DFT results

We ran HLE16 on Ba4SbSe2Br (I4/mmm) and found that its CBM effective mass is 0.60 mₑ.

When AlSiCN (P3m1, #156) (-2.4% uniaxial strain parallel to [11-20]) is calculated with DD-r2SCANH, the theoretical energy gap is 4.67 eV.

We ran WC on ScRhAu2 (I4/mmm) (remark: doubtful: it includes the strain energy of another functional's geometry) and found that its enthalpy of formation is -0.67 eV/atom.

When Zn4OTe3 (P-43m, #215) is calculated with GGA-PBEsol, the enthalpy of formation is -0.48 eV/atom.

We ran HISS on LaCN2I (P21/m, #11) and found that its theoretical energy gap is 3.51 eV.

We ran HSE06+BSE on ordered Hf0.5Ti0.5O2 (I41/amd, #141) and found that its lowest direct exciton binding energy is 0.497 eV and its refractive index n at 589 nm with electron-hole interaction is 2.246. Measurements on Hf0.5Ti0.5O2 (orthorhombic, Pbcn) find a refractive index of 2.2 (film, at 550 nm, annealed, XPS Hf:Ti 0.38:0.62).

When HfZr2Pt3Ga3 (Amm2, #38) is calculated with HSE, the theoretical energy gap is 0.00 eV.

When MgTaCu2 (Fm-3m, #225) is calculated with PET-OMAD-S (machine-learned potential), the average volume per atom is 14.4 Å^3/atom.

We ran r2SCAN+D3(BJ)-ATM on ilmenite-type MgGeO3 (R-3) and found that its average volume per atom is 9.6 Å^3/atom. Experimentally, MgGeO3 (R-3) has a volume of 9.67 Å³/atom (diffraction).

We ran HSE on B3AlP3As (Amm2) (at 1.5 GPa) and found that its theoretical direct band gap is 0.740 eV.

We ran r²SCAN on CdZn5SSe5 (Cm, #8) (+1.2% shear, axes [001] and [010]) and found that its softest optical mode frequency at q = 0 (negative if unstable) is 39.49 cm^-1.

When A15 Cr3Pt (Pm-3n) is calculated with GGA-PBEsol, the softest optical mode frequency at q = 0 (negative if unstable) is 86.54 cm^-1.